DFT results

Compound & Symmetry & System & Functional & Remark & Result & measured \\
\hline
Ta$_{5}$VC$_{6}$ & P-3m1, no. 164 & - & r2SCAN-L & doubtful: it includes the strain energy of another functional's geometry & formation energy -0.65 eV atom⁻¹ & - \\
CuSc$_{2}$O & R3m, no. 160 & +3% (0001) biaxial strain & WC & - & N(E) within ~0.2 eV of E$_{F}$ 0.720 states/eV per atom; mean Fermi speed 2.361 10⁵ m/s & - \\
NaScS$_{2}$ & P-3m1, no. 164 & - & DFT (r2SCAN) & - & crystal density 2.695 g/cm^3; average distance from each atom to its closest neighbor 2.671 angstrom; cell length a 3.730 angstrom; unit-cell edge length c 6.753 angstrom; average distance from the Sc site to its 6 nearest neighbors 2.600 angstrom & - \\
CaIn$_{2}$SiGe & C2/m, no. 12 & - & hybrid DFT (HSE06) & - & mean atomic volume 24.8 Å3/atom & - \\
α-AgGaO2 & R-3m & +3% shear strain between [11-20] and [0001] & PET-OMAD-S+D3(BJ) (machine-learned potential) & without LO-TO splitting & highest Γ-point phonon frequency 658 cm-1 & unstrained AgGaO2 (3-layer polytype, R-3m): highest zone-centre phonon = 674 cm⁻¹ (powder, Raman) \\
Ba2Ag5SbSe5S & Cm & - & DFT (PBEsol) & - & mean atomic volume 24.3 Å3/atom & - \\
NaCdClBr$_{2}$ & P2$_{1}$/m, no. 11 & - & DFT (r2SCAN) & - & average distance from the Na site to its 8 nearest neighbors 3.122 angstrom & - \\
Ba$_{2}$AgAs & R-3m, no. 166 & - & DFT (PBEsol) & - & formation energy -0.64 eV atom⁻¹ & - \\
LaNiBi & F-43m, no. 216 & - & DFT (r2SCAN) & - & electron band mass 0.54 m₀ & - \\
GeSn$_{3}$Te$_{3}$Se & Amm2, no. 38 & - & LAK & doubtful: it includes the strain energy of another functional's geometry & formation energy -0.13 eV atom⁻¹ & - \\
wurtzite cadmium(II) telluride & P6$_{3}$mc, no. 186 & [0001] axis strained uniaxially by +0.5% & SCAN & - & mean atomic volume 35.0 Å3/atom & unstrained CdTe (F-43m): volume = 34.01 Å³/atom (diffraction) \\
Hf$_{3}$VN & Pm-3m, no. 221 & lattice fixed to that of Hf$_{3}$TiN & WC & - & magnetic moment 0.00 μB/atom & - \\
barium aluminum niobate (Ba$_{2}$AlNbO$_{6}$) & Fm-3m, no. 225 & under 1.5 GPa pressure & DFT (LDA) & - & mean atomic volume 12.2 Å3/atom & - \\
NbMo$_{3}$S$_{8}$ & R3m, no. 160 & - & rVV10 & doubtful: the cell and its end members may not have kept one structure & energy relative to the composition-weighted average of MoS$_{2}$ and NbS$_{2}$ in their R3m forms -1.304 meV/atom & - \\
RbCdP & P-6m2, no. 187 & - & DFT (LDA) & - & mean atomic volume 27.7 Å3/atom & - \\
Zr3Ti5N4 & Imm2 & - & PBEsol+DMFT & - & largest lasting magnetic moment of any d shell in the paramagnetic regime 0.099 μ_B; largest equal-time local magnetic moment of any d shell 1.544 μ_B; quasi-particle mass in units of the bare band mass 1.134 & - \\